DFT results

* Ta2OsIr2NiZn2 (P-4m2): PET-OMat-S (machine-learned potential) (remark: doubtful: it relaxed to a cell whose proportions differ from the given one's by over 8%) lowest zone-center optical phonon frequency (negative if imaginary) 67.23 cm⁻¹
* TaCu8 (I4/mmm, No. 139): EAM (force field) G_Hill 49.78 GPa, Hill-averaged Young's modulus 130.2 GPa, stiffness matrix element C11 170.5 GPa, stiffness matrix element C12 46.95 GPa, stiffness matrix element C13 107.2 GPa, stiffness matrix element C33 185.1 GPa
* In2Ge2O7 (indium germanate) (Fd-3m, No. 227), biaxially strained by -1.5% in the (111) plane: r2SCAN meta-GGA CBM effective mass 0.23 m_e
* CTe2 (carbon ditelluride) (Pbcn, No. 60): HSE06+D3(BJ) calculated direct gap Eg,dir 1.085 eV, hole effective mass (harmonic mean over directions) 0.281 m_e
* C32H22CuN8O4S4 (P1, No. 1), at a pressure of 2 GPa: rVV10 average volume per atom 10.1 A^3/atom [lab value: C32H22CuN8O4S4 (P1) at ambient pressure: volume = 11.68 Å³/atom (293 K, diffraction)]
* Hf4ZrS10 (C2/m, No. 12): B3PW91 calculated electronic band gap 2.15 eV
* Ge3Si (P2_1/m, No. 11): CHGNet 0.3.0 (machine-learned potential) (remark: without LO-TO splitting) highest Γ-point phonon frequency 415 cm⁻¹
* MoPt5Cu4 (P4/mmm, No. 123), biaxially strained by -1% in the (001) plane: SevenNet-0 (machine-learned potential) strain energy per atom 2.375 meV atom⁻¹, ⟨σ∥⟩ (tension positive) -2.728 GPa